DFT results

Calculations on TlPbI3 (space group I4/mcm, No. 140) with HSE06 yield a D_calc of 5.627 g cm⁻³, a mean nearest-neighbour distance of 3.296 Å, a length of lattice vector a of 8.607 Å, a unit-cell edge length c of 12.62 Å and an average distance from the Tl site to its 8 nearest neighbors of 4.027 Å. Experimentally, TlPbI3 (Cmcm) has a density of 6.6 g/cm³ (measured density).
Calculations on PtNiCuAl2 (space group Cm, No. 8) with HSE06 yield a computed E_gap of 0.00 eV.
Calculations on In2SnO5 (space group Cmcm, No. 63) with r2SCAN yield a frequency of the lowest Γ-point optical mode (negative values denote imaginary frequencies) of 88.11 cm^-1, a Tr(κL)/3 at room temperature of 8.450 W/(m·K) and a κl,avg (300 K, no isotope scattering) of 8.478 W/(m·K).
Calculations on ordered MgAg2SiSe0.5S3.5 (space group Pm, No. 6) with PBEsol yield an enthalpy of formation of -0.64 eV atom⁻¹.
With optPBE-vdW, we obtain for NbTe2 (space group R3m, No. 160) (remark: without LO-TO splitting) an ω_max(Γ) of 223 cm^-1. Experimentally, NbTe2 (monoclinic distorted 1T, C2/m) has a highest zone-centre phonon of 254.1 cm⁻¹ (Raman spectroscopy).
Calculations on Ca2LaTaO6 (space group C2/m, No. 12) with PBEsol yield a CBM effective mass of 0.77 m_e.
With PBEsol, we obtain for Ti3Si4C7 (space group R3m) (remark: doubtful) an ε(0) of 19.3.
Calculations on Ta2Si (space group I4/mcm, No. 140) (-2.4% biaxial strain parallel to (110)) with r2SCAN yield a near-Fermi-level density of states (DOS, window half-width ≈ 0.2 eV) of 0.478 states/eV per atom, a strain-induced change in total energy of 27.26 meV/atom and a ⟨σ∥⟩ (tension positive) of -11.86 GPa.
With PBEsol, we obtain for MgHgZn2S4 (space group P3m1) a CBM effective mass of 0.15 m_e.
With HSE06, we obtain for K2HfCl2I4 (space group C2/m) (-2.4% uniaxial strain along [001]) a computed lowest direct band-gap energy E_dir of 2.978 eV.
With PBEsol, we obtain for Au2In2S3Se (space group C2) (remark: doubtful) an average high-frequency dielectric constant of 9.440 and a static refractive index n(0) averaged over directions of 3.072.
With r2SCAN, we obtain for Co2Ni2GaHg3 (space group Fmmm) a D_calc of 12.81 g cm⁻³, a mean nearest-neighbour distance of 2.670 Å, a length of lattice vector a of 6.243 Å, a b-axis lattice constant of 8.664 Å, a unit-cell edge length c of 8.695 Å and a mean interatomic distance between gallium and its 8 nearest neighbouring atoms of 2.673 Å.